According to PBE+D3(BJ), NbW3Se6Te2 (Pm) (+1.6% strain applied along the [010] axis) has a distance from Te to its farthest first-shell neighbor of 2.766 Å and a mean ε_trans of -0.278 %.
At the SCAN level, CSi9 (R3m) shows an average DOS within approximately ±0.2 eV of the Fermi level of 0.028 states/eV per atom.
According to HSEsol, Ga2TeSe (R3m) (external pressure of 4 GPa) has a calculated energy band gap of 0.5 eV. When GaTe0.5Se0.5 (alloy, monoclinic, C2/m) is measured, the band gap is 1.8 eV (nanostructure, photoluminescence).
At the DFT (LDA) level, magnesium sulfide (P6_3mc) shows a cell length a of 3.973 Å, a cell length c of 12.85 Å, a crystallographic density D_x of 2.132 g/cm3, an average distance from each atom to its closest neighbor of 2.423 Å, a minimum first-shell coordination distance d_min of Mg of 2.421 Å and a distance from Mg to its farthest first-shell neighbor of 2.431 Å. Measurements on MgS (cubic, Fm-3m) find a density of 2.68 g/cm³ (298 K).
According to DFT (r2SCAN), TiSi3C4 (P3m1) has an electron band mass of 0.92 m0.
At the DFT (r2SCAN) level, fcc silver shows an elastic stiffness coefficient c44 of 45.56 GPa, a Hill-averaged Poisson ratio of 0.370, a longitudinal acoustic velocity (polycrystalline average) of 3.736 km/s, an isotropic aggregate V_S of 1.698 km/s and an elastic Debye temperature θ_D of 220.3 K. Measurements on it find a C44 of 46 GPa (fcc, single crystal), a Poisson's ratio of 0.37 (fcc, annealed), a longitudinal speed of sound of 3700 m/s (298 K, approximate typical value), a transverse speed of sound of 1590 m/s (from measured elastic properties) and a Debye temperature of 227 K (from the heat capacity).
At the hybrid DFT (HSE06) level, In3GaO6 (R3) shows a calculated direct band gap of 3.124 eV.
According to rev-vdW-DF2, YCl3 (P63/m) (remark: doubtful: it includes the strain energy of another functional's geometry) has an E_form of -2.5 eV atom⁻¹. As measured, YCl3 (C2/m) has a formation enthalpy of -935.9 kJ/mol (298 K).
At the PET-OMat-S (machine-learned potential) level, rhombohedral silver bismuth selenide (R-3m) (-0.8% biaxial strain parallel to (10-10)) shows a strain energy E_s of 0.751 meV per atom and a mean in-plane normal stress in the tension-positive convention of -0.596 GPa.
According to DFT-PBE, MoIr (R-3m) has a calculated energy band gap of 0.0 eV. Experimentally, MoIr (Pmma) has a band gap of 0 eV (a metal, no gap).
According to HSE06@PBE, a 2D slab of tin disulfide has a calculated direct band gap of 2.631 eV.
At the DFT (r2SCAN) level, SrCaTi2O6 (Cmmm) (-1% biaxial strain parallel to (001)) shows a cell length a of 7.584 Å, a unit cell dimension b of 7.670 Å, a cell length c of 3.938 Å, a crystallographic density D_x of 4.632 g/cm3, an average distance from each atom to its closest neighbor of 2.057 Å and a minimum first-shell coordination distance d_min of O of 1.922 Å.
According to DFT-PBEsol, zinc-blende ZnSe (F-43m) (+2% biaxial strain in the (001) plane, other dimensions held) (remark: without LO-TO splitting) has a top zone-centre optical mode of 195 cm^-1. When unstrained ZnSe (zinc blende, F-43m) is measured, the highest zone-centre phonon is 205 cm⁻¹ (powder, 300 K, Raman scattering).
At the DFT-PBE level, Ti2Mn6B5 (R-3m) shows a cell length a of 5.723 Å and a cell length c of 13.88 Å.
According to DFT-PBEsol, ZrHfGe2Si2 (C2) (-2.25% strain applied along the [001] axis) has a distance from Si to its farthest first-shell neighbor of 3.444 Å and a mean ε_trans of 0.483 %.
At the PET-MAD-S 1.6 (machine-learned potential) level, ZrTiSe4 (P-4m2) (at 1.5 GPa) shows an atomic volume of 23 A^3/atom. Experimentally, ZrTiSe4 (P2/m) at ambient pressure has a volume of 23.13 Å³/atom (diffraction).
According to DFT-PBE, tungsten dinitride (P6_3/mmc) (-1.2% strain applied along the [0001] axis) has an atomic volume of 10 A^3/atom. As measured, unstrained WN2 (R-3m) has a volume of 13.18 Å³/atom (diffraction).
At the hybrid DFT (HSE06) level, SrFCl (P63/mmc) (on the lattice of SrFBr) shows a calculated energy band gap of 6.9 eV.
According to r2SCAN+rVV10, CuPS2 (Pnma) has a harmonic average of the effective mass of holes over crystal directions of 1.058 m0.
At the DFT-PBEsol level, Pt7NiGe3Si5 (Pm) (-2.4% biaxial strain parallel to (001)) shows an atomic volume of 15 A^3/atom.
At the DFT-PBE level, ZrWC2 (Pmm2) (uniaxial strain ∥ [001]: -3%, transverse dimensions constant) shows an average DOS within approximately ±0.2 eV of the Fermi level of 0.730 states/eV per atom, an average band velocity magnitude at E_F of 3.033 10⁵ m/s, a strain energy E_s of 15.58 meV per atom and a uniaxial stress (tension positive) of -14.22 GPa.
According to GW (G0W0 from PBE), GeSi5 (P3m1) has a calculated energy band gap of 1.0 eV.
At the DFT (r2SCAN) level, CsH2PO4 (P21/m) shows an average high-frequency dielectric constant of 2.337 and a n_avg (long-wavelength limit, mean over directions) of 1.529. Experimentally, CsH2PO4 (P21/m) has a refractive index of 1.524 (at 589 nm, greatest principal value, optical microscopy).
According to DFT (LDA), Li2MgMn3O8 (R-3m) has a total magnetic moment per atom of 0.6 μB/atom. Experiment gives Li2MgMn3O8 (P4332) a net moment of 0.643 μB/atom (roughly, at 1.8 K, by magnetisation measurements, on a polycrystal).
According to PW91, Mo4FeCoB4 (P4/m) (+2% biaxial strain parallel to (110), zero out-of-plane strain) has an average DOS within approximately ±0.2 eV of the Fermi level of 0.577 states/eV per atom, a spin polarization near E_F of -15.06 % and a maximum atom-resolved spin moment of 1.932 μ_B.
According to DFT-PBEsol, β-cobalt has a total magnetic moment per atom of 1.6 μB/atom. As measured, it has a saturation moment per atom of 1.7 μB (fcc, bulk phase value).
At the HSE06@PBE level, a 2D slab of MgAu2SiS4 shows a calculated direct band gap of 2.822 eV.
At the MACE-MPA-0 (machine-learned potential) level, NaSrTa2O6 (Cmmm) shows a minimum optical phonon frequency ω_min at the Γ point (imaginary modes negative) of 68.42 cm^-1.
At the DFT-PBEsol level, thortveitite (scandium disilicate) (C2/m) shows an atomic volume of 11 A^3/atom. Experimentally, it has a volume of 11.47 Å³/atom (diffraction).
At the MACE-MPA-0 (machine-learned potential) level, Li2TaNbO6 (Pmm2) shows a bulk modulus B_0 of 101 GPa.
According to HSE06@PBE, In2Ga2AlN5 (C222_1) (-0.5% strain applied along the [010] axis) has a calculated energy band gap of 1.7 eV.
According to DFT (r2SCAN), InGaN2 (P3m1) (+1.5% biaxial strain parallel to (11-20)) has a calculated direct band gap of 0.471 eV. As measured, In0.5Ga0.5N (alloy, wurtzite, P63mc) has a band gap of 1.75 eV (film, 295 K, optical absorption).